First-principles data

[TASK] (010) CsPdCl3 surface [Ibam], 13.6 Å film: electron affinity = 3.8 eV
[hybrid DFT (HSE06)] Cu3TaNbO8 [P1] (remark: not the ground state): transverse speed of sound in a polycrystal = 2.991 km/s, elastic Debye temperature = 438.1 K
[DFT (r2SCAN)] (110) CaY2Cu surface [P4/mmm], 4.9 Å film: surface energy = 0.8 J/m2
[rVV10] BSe [P-3m1], 2D sheet, 3 layers: electron effective mass = 0.33 m_e
[DFT (r2SCAN)] ordered W0.5Mo0.5Pt2, (110) surface slab, about 8 Å thick, with V for the outermost Mo: work function = 5.0 eV
[BEEF-vdW] (010) La2YRhPd2Sn3 surface [Amm2], 19.6 Å film (remark: doubtful: it includes the strain energy of another functional's geometry): surface energy = 1.1 J/m2
[optPBE-vdW] TiW4Si10 [I4/mmm]: density of states within about 0.4 eV of the Fermi level = 0.205 states/eV per atom
[vdW-DF2] ZrSe3 [P2_1/m]: calculated widest gap near the Fermi level = 0.465 eV, calculated gap between filled and empty levels = 0.465 eV [experimental value: band gap 1.1 eV (single crystal, 295 K, optical absorption)]
[r²SCAN+D3(BJ)] Ta3Te5Se [Cm]: density of states within about 0.4 eV of the Fermi level = 0.362 states/eV per atom, shear modulus (Hill average) = 26.58 GPa, Young's modulus (Hill average) = 65.25 GPa, energy of mixing from TaTe2 and TaSe2 in the C2/m structure = 1.503 meV/atom, Poisson's ratio (Hill average) = 0.227
[DFT (LDA)] Ti3Zn2N [P4_132], neutral vacant Ti site (Va_Ti), 24-atom cell: density of states within about 0.4 eV of the Fermi level = 0.872 states/eV per atom
[hybrid DFT (HSE06)] Mg4AsSe2I [I-4]: volume = 29 Å³/atom
[HISS+SOC] (001) CsHS2O7 surface [P-1], 8.6 Å film: calculated band gap = 7.9 eV
[rev-vdW-DF2] ordered InSbSe0.75S0.25 [Cm]: hole mass (harmonic mean over directions) = 0.548 m_e, energy of mixing from InSbSe and InSbS in the Pm structure = -0.762 meV/atom
[DFT-PBEsol] (100) Sc6RuCo surface [I4/mmm], 8.9 Å film: magnetic moment = 0.1 μB/atom
[HSEsol] B3PAsSb [Cm], neutral vacant Sb site (Va_Sb), 36-atom cell: calculated widest gap near the Fermi level = 0.236 eV, calculated gap between filled and empty levels = 0.201 eV, net spin moment of the cell = 1 μB, largest spin moment on one atom = 0.283 μB
[r²SCAN+D3(BJ)] BiO2 [C2/c]: volume = 14 Å³/atom [experimental value: volume 13.98 Å³/atom (diffraction)]
[DFT (r2SCAN)] MgCd2Zn3Te6 [Pm], Ga-for-Zn substitution (Ga_Zn) (site 3 of 3), 1 in 12: substitution energy = 1.1 eV
[LAK] rhombohedral BiAlO3 [R3c], Li substituting for Bi, 1 in 8 (remark: doubtful: it includes the strain energy of another functional's geometry): substitution energy = 1.8 eV
[hybrid DFT (HSE06)] zinc-blende CdSe [F-43m], Sn-for-Cd substitution (Sn_Cd), 1 in 16: substitution energy = 1.6 eV
[OFR2] MgAu5Bi [P4/mmm], Li-for-Au substitution (Li_Au) (12-fold site), 1 in 20 (remark: doubtful: it includes the strain energy of another functional's geometry): substitution energy = -0.7 eV
[TASK] (11-20) rhombohedral perovskite PrAlO3 surface, 5.3 Å film: magnetic moment = 0.4 μB/atom
[DFT (r2SCAN)] (10-10) Y3IrAg2 surface [P-3m1], 17.1 Å film: work function = 3.3 eV
[hybrid DFT (HSE06)] VTaO4 [I-4m2], Ti-for-vanadium substitution (Ti_V), 1 in 5: density of states within about 0.4 eV of the Fermi level = 0.084 states/eV per atom, spin polarisation near the Fermi level = 54.64 %, net spin moment of the cell = 8.642 μB, largest spin moment on one atom = 1.757 μB
[BEEF-vdW] (001) MgTi4O8 surface [F-43m], 8.4 Å film: work function = 3.6 eV
[optB88-vdW] Pd7InSb2 [I4/mmm], neutral vacant Sb site (Va_Sb), 30-atom cell, from the pure elements (remark: doubtful: it includes the strain energy of another functional's geometry): formation energy = 2.1 eV
[revTPSS] BeCd3Te4 [P-43m], Ga-for-Cd substitution (Ga_Cd), 1 in 12 (remark: doubtful: it includes the strain energy of another functional's geometry): substitution energy = 1.0 eV
[DFT-PBEsol] WPt12Cu3 [P4/mmm]: elastic constant C33 = 348.6 GPa, elastic constant C44 = 117.8 GPa, Poisson's ratio (Hill average) = 0.347
[hybrid DFT (HSE06)] Ga4NP3 [Cm], Te-for-P substitution (Te_P) (site 6 of 6), 1 in 12: calculated widest gap near the Fermi level = 1.107 eV, calculated gap between filled and empty levels = 0.000 eV
[HLE17] MoSSe [Pmma], sheet, 2 layers: ionization potential = 6.8 eV
[vdW-DF2] Sr4GaBi [C2/c]: density of states within about 0.4 eV of the Fermi level = 0.638 states/eV per atom
[DFT-PBEsol] Pd2Sb [Cc], Bi substituting for Sb (9-fold site), 1 in 12: substitution energy = 0.8 eV
[HISS] (110) RhZnSn surface [F-43m], 4.3 Å film: calculated band gap = 0.0 eV